Calculated properties

Q: What does PET-OMat-S+D3(BJ) (machine-learned potential) give for rock-salt CaO [Fm-3m, cubic] (under biaxial strain of +1% in the (110) plane)?
A: The atomic volume is 14 Å³/atom.
Measurements on unstrained CaO (Fm-3m) find a volume of 13.95 Å³/atom (298 K, diffraction).